Computed values

1. monoclinic Sn₂O₃ (P2₁/c): PBEsol average volume per atom 13.9 A^3/atom
2. rhombohedral AuK₂F (R3̄m): r2SCAN average volume per atom 26.0 A^3/atom
3. monoclinic ordered PbZnSe₁.₅Te₀.₅ (C2): MACE-MPA-0 (machine-learned potential) average volume per atom 32.2 A^3/atom
4. monoclinic CuCoLaLi (C2): vdW-DF3-opt2 average volume per atom 18.5 A^3/atom
5. tetragonal Ni₂LuB₂C (I4/mmm): LDA average volume per atom 10.0 A^3/atom
6. rhombohedral AlZnSbTe (R3m): OFR2 average volume per atom 28.4 A^3/atom
7. hexagonal VTaB₄ (P6/mmm), periodic 2/2 multilayer: BEEF-vdW average volume per atom 8.5 A^3/atom
8. rhombohedral RuV₂Ti₂ (R3̄m): r2SCAN+rVV10 average volume per atom 14.3 A^3/atom
9. monoclinic GaSc₃Se₄Te₂ (C2): rev-vdW-DF2 average volume per atom 26.5 A^3/atom
10. cubic PbS₂ (Fd3̄m): MACE-MPA-0 (machine-learned potential) average volume per atom 26.7 A^3/atom
11. GaScIn2N4 (Cm), +1% biaxial strain in the (100) plane: MACE-MPA-0 (machine-learned potential) average volume per atom 12.0 A^3/atom
12. MgZnO2 (P3m1), -1% biaxial strain in the (0001) plane: SCAN average volume per atom 11.6 A^3/atom
13. orthorhombic AlPt₂La₂ (Immm): PBEsol average volume per atom 22.3 A^3/atom
14. GeO2 (I41/amd): MS-PBEl average volume per atom 10.6 A^3/atom; vs observed: GeO2 (P42/mnm): volume = 9.23 Å³/atom (diffraction)
15. rhombohedral ordered Rb₀.₅Na₀.₅Br (R3̄m): BEEF-vdW average volume per atom 35.3 A^3/atom
16. cubic Ga₂Ti₆BC (Fm3̄m): WC average volume per atom 14.5 A^3/atom
17. rhombohedral MoNbTaP₃ (R3): HSE06 average volume per atom 15.1 A^3/atom
18. Ti3Te2Se (R32): r2SCAN average volume per atom 19.9 A^3/atom
19. Y2NiAg (Amm2): r2SCAN+rVV10 average volume per atom 22.0 A^3/atom
20. triclinic CF₅NS₂ (P1̄), external pressure of 4 GPa: MACE-MPA-0+D3(BJ) (machine-learned potential) average volume per atom 12.3 A^3/atom; vs observed: CF5NS2 (P-1) at ambient pressure: volume = 15.72 Å³/atom (diffraction)
21. rhombohedral In₂CdGeO₆ (R3̄): PET-MAD-S 1.6 (machine-learned potential) average volume per atom 12.1 A^3/atom
22. orthorhombic Al₃AgPtRu (Amm2): r2SCAN+SOC average volume per atom 14.8 A^3/atom
23. hexagonal BaBr₂: r2SCAN+D3(BJ)-ATM average volume per atom 33.7 A^3/atom; vs observed: BaBr2 (Pnma): volume = 33.90 Å³/atom (diffraction)
24. rhombohedral Zn₂PdBa (R3̄m), (0001) biaxial strain, ε = +3.6%: OFR2 average volume per atom 24.6 A^3/atom
25. spinel In₂CdO₄ (Fd3̄m), (110) biaxial strain, ε = -2%: PBEsol average volume per atom 13.6 A^3/atom; vs observed: unstrained In2CdO4 (Fd-3m): volume = 13.75 Å³/atom (diffraction)
26. tetragonal Al₂SSe₂ (I4₁md): r2SCAN (remark: doubtful: two programs disagree under PBEsol) average volume per atom 27.4 A^3/atom
27. La3SbBiAs (C2/c): PBEsol average volume per atom 32.4 A^3/atom
28. tetragonal Tl₂MgSe₄ (P4̄2m): PBEsol average volume per atom 28.7 A^3/atom
29. tetragonal ordered Li₂S₀.₅Se₀.₅ (P4/mmm): PET-MAD-S 1.6 (machine-learned potential) average volume per atom 16.6 A^3/atom
30. tetragonal Pd₂Ti (I4/mmm), uniaxial strain ε = -1% along [001]: HSE06 average volume per atom 15.1 A^3/atom
31. monoclinic ReSSe (C2/m): LDA average volume per atom 17.5 A^3/atom
32. tetragonal PbCdSe₂ (P4/mmm): r2SCAN average volume per atom 26.3 A^3/atom